r2SCAN gives TiNb3Co4Ge4 (space group No. 215) a V/N of 15 Å³/atom.
r2SCAN gives Nb9O21(AsO4) (space group No. 82) a V/N of 14 Å³/atom.
Experimentally, La2O3 (Ia-3) has a volume of 18.62 Å³/atom (diffraction). r²SCAN+rVV10 gives La2O3 (space group P63mc) a V/N of 16 Å³/atom.
r2SCAN gives GaCrSiO5 (space group No. 62) a V/N of 11 Å³/atom.
r²SCAN+rVV10 predicts that NiIrGe2 (space group No. 11) has a V/N of 14 Å³/atom.
r2SCAN predicts that Ca2MgPd2 (space group No. 71) has a V/N of 23 Å³/atom.
PBEsol gives Cs3Y4Cu6O4I13 (space group No. 51) a V/N of 30 Å³/atom.
r2SCAN gives BiMg2ScO6 (space group R3) a V/N of 12 Å³/atom.